First-principles data

Calculations on monoclinic ordered In0.8Al0.2P in Cm (uniaxially strained by -1.5% along [010]) with PET-MAD-S 1.6 (machine-learned potential) yield a V/N of 24.4 Å³ per atom.

With r2SCAN+rVV10, we obtain for rhombohedral ordered MnPS1.5Se1.5 in R3 ((0001) plane strained biaxially by +1%) a V/N of 22.2 Å³ per atom.

With SevenNet-0 (machine-learned potential), we obtain for YInGa2O6 in R3 (+3% biaxial strain in the (10-10) plane) a V/N of 12.4 Å³ per atom.

In the lab, TiRh (P4/mmm) shows a volume of 14.95 Å³/atom (diffraction). Calculations on hexagonal TiRh in P-6m2 with PBEsol yield a V/N of 14.6 Å³ per atom.

Measurements on unstrained MgRh6P4 (P-6m2) find a volume of 13.69 Å³/atom (diffraction). Calculations on hexagonal MgRh6P4 in P-6m2 ((0001) plane strained biaxially by +2%) with PET-MAD-S 1.6 (machine-learned potential) yield a V/N of 13.9 Å³ per atom.

With SevenNet-0 (machine-learned potential), we obtain for hexagonal ordered W0.25Mo0.75N in P-6m2 (uniaxially strained by +1% along [1-100]) a V/N of 10.3 Å³ per atom.

With MACE-MPA-0 (machine-learned potential), we obtain for cubic hafnium disulfide in Fm-3m a V/N of 20.2 Å³ per atom.

With MACE-MPA-0 (machine-learned potential), we obtain for monoclinic TaVMoO8 in Cm a V/N of 13.9 Å³ per atom.